Computed values

r2SCAN run on O6P2Pd (space group Pmna) finished: atomic volume = 13.6 A^3/atom; vs observed: volume = 13.41 Å³/atom (diffraction)
r²SCAN+U run on MnO2Sr (space group Pnma) finished: atomic volume = 13.8 A^3/atom
r²SCAN+rVV10 run on AgInS4Zn2 (space group I-4) finished: atomic volume = 21.6 A^3/atom
r2SCAN run on α-tin(II) pyrophosphate finished: atomic volume = 15.4 A^3/atom; vs observed: Sn2P2O7 (P-1): volume = 15.19 Å³/atom (293 K, diffraction)